DFT results

PBE0 run on InAlO3 in P63/mmc, neutral Al vacancy, 30-atom cell finished: calculated widest band gap in the vicinity of the Fermi level = 2.574 eV, calculated electronic gap between occupied and empty levels = 1.391 eV, net spin magnetic moment per cell = 3 Bohr magnetons, max. atomic spin moment m_s = 0.645 Bohr magnetons
PBE+D3(BJ) run on W4S7Se in P3m1, substitutional Cl impurity at the Se site, 1 in 4 finished: cell length a = 3.160 angstrom, c lattice constant = 24.49 angstrom, mean distance between the dopant and its 3 nearest neighbours = 2.510 angstrom, volumetric strain based on volume per atom = -0.340 %
PBE+D3(BJ) run on 4Hb-TaSe2 in P63/mmc, sheet, 5 layers (remark: doubtful) finished: cleavage energy E_cl = 0.7 J m⁻²
PET-MAD-S 1.6 (machine-learned potential) run on Sr in Im-3m finished: mean atomic volume = 56 Å³ per atom; vs observed: Sr (Fm-3m): volume 56.32 Å³/atom (diffraction)
PBE+D4 run on Cs2P3 in Fmmm, substitutional Sr impurity at the Cs site (10-fold site), 25% Sr (remark: doubtful: the moment doesn't fit the electron count, so bands are partly filled on this k-mesh) finished: net spin magnetic moment per cell = 0.828 Bohr magnetons, max. atomic spin moment m_s = 0.154 Bohr magnetons
r2SCAN run on Zr3Ti2VC6 in C2/m finished: N(E) within ~0.4 eV of E_F = 0.240 states/eV per atom
r2SCAN run on Ti3W3C5 in Cm, substitutional Hf impurity at the Ti site (site 1 of 2), 1 in 9 finished: N(E) within ~0.4 eV of E_F = 0.342 states/eV per atom
r2SCAN run on Hf2TiMoC4 in C2/m, (010) surface plane, 7.9 Å film finished: work function φ = 3.5 eV
SevenNet-0 (machine-learned potential) run on Na2ZnSnO4 in C2/m finished: mean atomic volume = 12 Å³ per atom
HSE06 run on rock salt ScN, (001) surface plane, 6.8 Å film finished: calculated minimum vertical band gap = 1.171 eV; vs observed: bulk ScN (rock-salt, Fm-3m): smallest direct gap 2.1 eV
PBEsol run on TiTaNb2C4 in P4mm, (110) surface plane, 11.1 Å film finished: N(E) within ~0.2 eV of E_F = 0.404 states/eV per atom
PET-MAD-S 1.6 (machine-learned potential) run on hcp Al in P63/mmc, (11-20) surface plane, 11.4 Å film finished: γ_surf = 1.1 J m⁻²; vs observed: Al (Fm-3m): mean surface energy 1.14 J/m² (at 23-32% of melting temperature, possibly oxidized surface, void annealing)
PBEsol run on SrYTiB2O7 in R3 (remark: doubtful: the cell and its end members may not have kept one structure) finished: enthalpy of mixing ΔH_mix from the R32 end members SrTi2B2O7 and SrY2B2O7 = 6.087 meV per atom
HSE06 run on wurtzite InN, (11-20) surface plane, 5.3 Å film finished: electron affinity (EA) = 4.6 eV; vs observed: InN (P63mc): electron affinity 5.8 eV
revPBE run on LaIn3 in Pm-3m, (111) surface, 10.8 Å film (remark: doubtful: it includes the strain energy of another functional's geometry) finished: γ_surf = 0.6 J m⁻²
r2SCAN run on SnSb in I-4m2, (100) surface, 11.9 Å film finished: work function φ = 4.3 eV